{"compound": "InSnSb2", "space_group": "R-3m", "method": "hybrid DFT (HSE06)", "remark": "doubtful", "electronic density of states near the Fermi level (within about 0.2 eV) [states/eV per atom]": 0.410}
{"compound": "NbIr2Al", "space_group": "Fm-3m", "method": "DFT (r2SCAN)", "electronic density of states near the Fermi level (within about 0.2 eV) [states/eV per atom]": 1.350, "mean Fermi speed [10⁵ m/s]": 2.398}
{"compound": "ordered Hf0.5Zr0.5Ag", "space_group": "P4mm, #99", "method": "DFT (PBEsol)", "electronic density of states near the Fermi level (within about 0.2 eV) [states/eV per atom]": 0.538, "mean Fermi speed [10⁵ m/s]": 4.791, "arithmetic mean of the Voigt and Reuss shear moduli [GPa]": 56.21, "VRH Young's modulus [GPa]": 147.0, "single-crystal elastic constant C11 [GPa]": 170.7, "single-crystal elastic constant C12 [GPa]": 106.1}
{"compound": "Y2Mn2CoRuGe4", "space_group": "C222, #21", "method": "hybrid DFT (HSE06)", "electronic density of states near the Fermi level (within about 0.2 eV) [states/eV per atom]": 0.239, "spin polarization near the Fermi level [%]": 40.73, "maximum atom-resolved spin moment [Bohr magnetons]": 3.983}
{"compound": "Cu2AgZn", "space_group": "Pm, #6", "method": "hybrid DFT (HSE06)", "electronic density of states near the Fermi level (within about 0.2 eV) [states/eV per atom]": 0.212}
{"compound": "NbTi2Mo3", "space_group": "Amm2", "method": "hybrid DFT (HSE06)", "electronic density of states near the Fermi level (within about 0.2 eV) [states/eV per atom]": 0.904}
{"compound": "Ni2AuAg", "space_group": "Fm-3m, #225", "method": "hybrid DFT (HSE06)", "electronic density of states near the Fermi level (within about 0.2 eV) [states/eV per atom]": 0.780, "spin polarization near the Fermi level [%]": -69.31, "maximum atom-resolved spin moment [Bohr magnetons]": 0.874}
{"compound": "TiVCr4", "space_group": "F-43m, #216", "method": "DFT (PBEsol)", "electronic density of states near the Fermi level (within about 0.2 eV) [states/eV per atom]": 0.729, "arithmetic mean of the Voigt and Reuss shear moduli [GPa]": 84.17, "VRH Young's modulus [GPa]": 225.1, "single-crystal elastic constant C11 [GPa]": 329.4, "single-crystal elastic constant C12 [GPa]": 180.5, "single-crystal elastic constant C44 [GPa]": 91.37}
{"compound": "ZrPd2Sn", "space_group": "P63/mmc, #194", "method": "optB86b-vdW", "electronic density of states near the Fermi level (within about 0.2 eV) [states/eV per atom]": 0.644}
{"compound": "alpha-W", "system": "ε_[110] = +2.25%, uniaxial", "method": "MS2", "electronic density of states near the Fermi level (within about 0.2 eV) [states/eV per atom]": 0.454, "mean Fermi speed [10⁵ m/s]": 8.105, "direction-averaged ωp [eV]": 7.507, "ρ × λ (directional average) [10⁻¹⁶ Ω m²]": 8.465, "lab value": "W (Im-3m): product of resistivity and mean free path 10.1 10⁻¹⁶ Ω m² (film, by Fuchs' model, Fuchs-Sondheimer fit of resistivity against thickness); unstrained W (Im-3m): plasma energy 6.41 eV (Drude fit by eye to infrared optical constants)"}
{"compound": "Hf2RhAl3", "space_group": "R-3m, #166", "method": "hybrid DFT (HSE06)", "electronic density of states near the Fermi level (within about 0.2 eV) [states/eV per atom]": 0.526}
{"compound": "VRhCo4", "space_group": "F-43m, #216", "method": "r2SCAN+rVV10", "remark": "doubtful", "electronic density of states near the Fermi level (within about 0.2 eV) [states/eV per atom]": 0.943, "spin polarization near the Fermi level [%]": -50.23, "maximum atom-resolved spin moment [Bohr magnetons]": 1.910}
{"compound": "CoSn2", "space_group": "I4/mcm, #140", "method": "hybrid DFT (HSE06)", "electronic density of states near the Fermi level (within about 0.2 eV) [states/eV per atom]": 0.306}
{"compound": "AuCuIn4", "space_group": "P4/mmm, #123", "method": "DFT (LDA)", "electronic density of states near the Fermi level (within about 0.2 eV) [states/eV per atom]": 0.326}
{"compound": "CrB-type ZrSi", "system": "under biaxial strain of +3% in the (010) plane, other dimensions fixed", "method": "LAK", "electronic density of states near the Fermi level (within about 0.2 eV) [states/eV per atom]": 0.308}
{"compound": "Sc2N", "space_group": "I41/amd, #141", "method": "r2SCAN+rVV10", "electronic density of states near the Fermi level (within about 0.2 eV) [states/eV per atom]": 0.929}
{"compound": "Zr2AgIn", "space_group": "Pmmm, #47", "method": "LAK", "electronic density of states near the Fermi level (within about 0.2 eV) [states/eV per atom]": 0.929, "mean Fermi speed [10⁵ m/s]": 3.910}
{"compound": "Ti2InO", "space_group": "P63/mmc, #194", "method": "hybrid DFT (HSE06)", "electronic density of states near the Fermi level (within about 0.2 eV) [states/eV per atom]": 0.533}
{"compound": "Pt5SiP", "space_group": "P4/mmm, #123", "method": "hybrid DFT (HSE06)", "electronic density of states near the Fermi level (within about 0.2 eV) [states/eV per atom]": 0.312}
{"compound": "Mn3Ru", "space_group": "Pm-3m", "method": "hybrid DFT (HSE06)", "remark": "doubtful: a missing or small moment may come from starting with too little spin, or none", "electronic density of states near the Fermi level (within about 0.2 eV) [states/eV per atom]": 0.817}
{"compound": "L12 Fe3Ga", "space_group": "Pm-3m, #221", "system": "biaxially strained by +1% in the (001) plane", "method": "HSE03", "electronic density of states near the Fermi level (within about 0.2 eV) [states/eV per atom]": 0.512, "spin polarization near the Fermi level [%]": -48.41, "maximum atom-resolved spin moment [Bohr magnetons]": 3.022, "energy relative to the unstrained structure [meV/atom]": -5.944, "avg. in-plane stress (+ = tension) [GPa]": -3.998, "lab value": "unstrained Fe3Ga (Fm-3m): ordered moment 1.5 μB (for Fe, 298 K, site A)"}
{"compound": "Sr2CdSi", "space_group": "Amm2, #38", "method": "MS2", "electronic density of states near the Fermi level (within about 0.2 eV) [states/eV per atom]": 0.614, "mean Fermi speed [10⁵ m/s]": 2.595}
{"compound": "Y2MoO2", "space_group": "I4/mmm, #139", "method": "hybrid DFT (HSE06)", "remark": "not the ground state", "electronic density of states near the Fermi level (within about 0.2 eV) [states/eV per atom]": 0.064, "arithmetic mean of the Voigt and Reuss shear moduli [GPa]": 41.75, "VRH Young's modulus [GPa]": 106.8, "single-crystal elastic constant C11 [GPa]": 151.9, "single-crystal elastic constant C12 [GPa]": 78.72, "single-crystal elastic constant C13 [GPa]": 47.29}
{"compound": "LaAuCo2", "space_group": "R3m, #160", "method": "hybrid DFT (HSE06)", "remark": "doubtful: it relaxed to a cell whose proportions differ from the given one's by over 8%", "electronic density of states near the Fermi level (within about 0.2 eV) [states/eV per atom]": 0.485, "spin polarization near the Fermi level [%]": -37.75, "maximum atom-resolved spin moment [Bohr magnetons]": 2.117}
{"compound": "AgCuHgPbSe4", "space_group": "I-4", "method": "DFT (r2SCAN)", "electronic density of states near the Fermi level (within about 0.2 eV) [states/eV per atom]": 0.223}
{"compound": "Hf2PbC MAX phase", "method": "DFT (LDA)", "electronic density of states near the Fermi level (within about 0.2 eV) [states/eV per atom]": 0.387}
{"compound": "Ti2Ni", "space_group": "I4/mmm, #139", "system": "biaxially strained by -1.2% in the (001) plane", "method": "DFT (LDA)", "electronic density of states near the Fermi level (within about 0.2 eV) [states/eV per atom]": 0.774, "mean Fermi speed [10⁵ m/s]": 3.316, "energy relative to the unstrained structure [meV/atom]": 2.256, "avg. in-plane stress (+ = tension) [GPa]": -2.235}
{"compound": "PtGe2", "space_group": "Pnnm, #58", "system": "ε_[001] = +3.6%, uniaxial", "method": "BEEF-vdW", "electronic density of states near the Fermi level (within about 0.2 eV) [states/eV per atom]": 0.470, "energy relative to the unstrained structure [meV/atom]": 2.452, "uniaxial tensile stress (negative in compression) [GPa]": 0.996}
{"compound": "Nb2Ag", "space_group": "I4/mmm, #139", "method": "LAK", "electronic density of states near the Fermi level (within about 0.2 eV) [states/eV per atom]": 0.618}
{"compound": "MnMo4", "space_group": "R-3m, #166", "method": "DFT (LDA)", "remark": "not the ground state", "electronic density of states near the Fermi level (within about 0.2 eV) [states/eV per atom]": 1.092, "maximum atom-resolved spin moment [Bohr magnetons]": 0.001}
{"compound": "Sr2PdZn", "space_group": "R3m, #160", "method": "hybrid DFT (HSE06)", "electronic density of states near the Fermi level (within about 0.2 eV) [states/eV per atom]": 0.510}
{"compound": "alpha-WP2", "system": "ε_[100] = +1.5%, uniaxial", "method": "revTPSS", "electronic density of states near the Fermi level (within about 0.2 eV) [states/eV per atom]": 0.302}